Calculated properties

CsCl-type SmRh, (211) surface
functional: r²SCAN
surface formation energy: 1.23 J/m^2

niobium monoxide (NbO) [Pm3̄m]
functional: r²SCAN
E_f: -2.23 eV/atom
experiment: formation enthalpy -408.78 kJ/mol, or -2.1183 eV/atom (298 K)

Hf₂GaGe [P2₁/m]
functional: r²SCAN
ρ: 11.43 g/cm³
E_compound − E_competing phases: -16 meV per atom
cohesive energy: 5.60 eV/atom
density of states at the Fermi energy: 0.36 per eV per atom

Ca₃IrO₆ [R3̄]
functional: r²SCAN
magnetic moment: 0.00 μB per atom

ordered ZnTe₀.₂Se₀.₈ [I4̄m2], (101) surface
functional: r²SCAN
surface formation energy: 0.46 J/m^2

AgIn2AsS2 [I-4m2]
functional: HSE06
calculated bandgap: 0.78 eV

ordered Hf₀.₂₅Zr₀.₇₅N [R3̄m]
functional: GGA-PBEsol
E_f: -1.92 eV/atom

AgTa₃O₈ [Ibam], (011) surface
functional: band alignment (HSE06, as a correction to r2SCAN)
remark: about 1.1 eV more on a face of like energy
barrier height for electron injection from GaAs (HSE06): -0.49 eV
lower of the electron and hole barriers from GaAs (HSE06, most stable facet): -0.49 eV

Hf3Ta2Ge3 [P63/mcm], (10-11) surface
functional: GGA-PBEsol
work function Φ: 3.86 eV

rock-salt yttrium antimonide [Fm3̄m]
functional: r2SCAN+rVV10
bulk modulus: 66 GPa
experiment: bulk modulus 58 GPa

bismuth titanate (Bi₄Ti₃O₁₂) [Cc]
functional: r²SCAN
shear elastic modulus: 49 GPa
modulus of elasticity in tension: 122 GPa

SrLaAuSi₃ [Fmmm], (012) surface
functional: r²SCAN
surface formation energy: 0.93 J/m^2

Ti₁₅MnSi₁₆ [Cm]
functional: r²SCAN
largest local moment: 3.26 Bohr magnetons
μ_0M_s: 0.08 T
modulus of the electron spin polarization P(E_F): 21 %
lowest energy among non-FM spin configurations, referenced to FM: 8 meV per magnetic atom

Nb₅ZnSb₂ [I4/mcm], (101) surface
functional: r²SCAN
surface formation energy: 1.71 J/m^2

scheelite-type samarium vanadate
functional: derived from a search for surface states (r2SCAN)
remark: 4f levels left out
surface-to-bulk band gap ratio (semilocal DFT): 98 %

Ba2YInSe5 [Cmc21]
functional: HSE06
calculated minimum direct band gap: 2.03 eV
calculated electronic band gap E_g with SOC included: 1.92 eV
experiment: band gap 2.31 eV (powder, diffuse reflectance)